We ran r²SCAN+rVV10 on CaInN (P4/nmm) and found that its atomic volume is 18.0 A^3/atom.
We ran r²SCAN+U on Lu2Mn2O7 (Fd-3m) and found that its atomic volume is 10.7 A^3/atom.
We ran r2SCAN meta-GGA on Hf13Mo3N16 (Cmmm, no. 65) and found that its atomic volume is 12.7 A^3/atom.
We ran r²SCAN+rVV10 on AgScTe2 (P3m1, no. 156) and found that its atomic volume is 28.9 A^3/atom.
When BaAl2O4 (P6322) is measured, the volume is 14.82 Å³/atom (diffraction). We ran r²SCAN+rVV10 on high-temperature hexagonal barium monoaluminate and found that its atomic volume is 14.7 A^3/atom.
We ran r2SCAN meta-GGA on Li2BaMgTe3 (C2/m) and found that its atomic volume is 33.2 A^3/atom.
We ran r2SCAN meta-GGA on TiB31CN31 (R3m, no. 160) and found that its atomic volume is 6.1 A^3/atom.
In the lab, AgF (Fm-3m) shows a volume of 14.89 Å³/atom (diffraction). When silver monofluoride (P63/mmc, no. 194) is calculated with r2SCAN meta-GGA, the atomic volume is 14.2 A^3/atom.
We ran r²SCAN+rVV10 on Sc3MoN4 (P2/c, no. 13) and found that its atomic volume is 10.8 A^3/atom.
When InZr4N3 (P63/mmc, no. 194) is calculated with r2SCAN meta-GGA, the atomic volume is 14.7 A^3/atom.
We ran r²SCAN+rVV10 on Zr6TlAl6C9Sb2 (P-3m1, no. 164) and found that its atomic volume is 14.6 A^3/atom.
When CaBe2Te2 (R-3m, no. 166) is calculated with r²SCAN+rVV10, the atomic volume is 23.5 A^3/atom.
We ran r2SCAN meta-GGA on Ag3BiRu2(SO4)6 (P-1) and found that its atomic volume is 13.4 A^3/atom.
When GeAs4Te7 (P-3m1, no. 164) is calculated with r²SCAN+rVV10, the atomic volume is 27.8 A^3/atom.
We ran r2SCAN meta-GGA on Ti8C2N (C2/m, no. 12) and found that its atomic volume is 13.9 A^3/atom.
We ran r2SCAN meta-GGA on Ni2RuPt4Ag2 (P-3m1, no. 164) and found that its atomic volume is 14.6 A^3/atom.
We ran r2SCAN meta-GGA on Sr2ScW2N6 (I4/mmm, no. 139) and found that its atomic volume is 13.6 A^3/atom.
When Zr2Ni2Cu5 (C2/m, no. 12) is calculated with DFT (PBEsol), the atomic volume is 13.2 A^3/atom.
When CsRbMo3Tc3Sb3Se3 (P21/m, no. 11) is calculated with DFT-LDA, the atomic volume is 24.7 A^3/atom.
When Gd25Rh53 (P-6m2) is calculated with r2SCAN meta-GGA, the atomic volume is 17.7 A^3/atom.
When LiZn4AuSi4F30 (P-1, no. 2) is calculated with r²SCAN+rVV10, the atomic volume is 10.8 A^3/atom.
We ran r2SCAN meta-GGA on Zr2WRu5B2 (P4/mbm, no. 127) and found that its atomic volume is 13.6 A^3/atom.
When TmLuCl6 (R-3, no. 148) is calculated with r2SCAN meta-GGA, the atomic volume is 27.1 A^3/atom.
We ran r2SCAN meta-GGA on Mo3Fe3SiP2 (P-62m, no. 189) and found that its atomic volume is 12.5 A^3/atom.
When Cu2PtGa (P4/mmm) is calculated with r²SCAN+rVV10, the atomic volume is 13.0 A^3/atom.
When Ir6BeGa4Al (P4mm, no. 99) is calculated with r2SCAN meta-GGA, the atomic volume is 13.3 A^3/atom.
We ran r²SCAN+rVV10 on La32PdTe23 (I-4, no. 82) (non-spin-polarized) and found that its atomic volume is 31.4 A^3/atom.
When Zr6RuSn2 (P-62m, no. 189) is calculated with r2SCAN meta-GGA, the atomic volume is 21.9 A^3/atom.
We ran r2SCAN meta-GGA on Li3In4N4 (R3m, no. 160) and found that its atomic volume is 13.7 A^3/atom.
In the lab, SnSe (Fm-3m) shows a volume of 27.27 Å³/atom (diffraction). We ran r²SCAN+rVV10 on NaCl-type tin(II) selenide and found that its atomic volume is 26.8 A^3/atom.
We ran r2SCAN meta-GGA on GaRhO3 (R-3, no. 148) and found that its atomic volume is 10.2 A^3/atom.
We ran r2SCAN meta-GGA on CaTi4Sn3O12 (Pmmn, no. 59) and found that its atomic volume is 13.8 A^3/atom.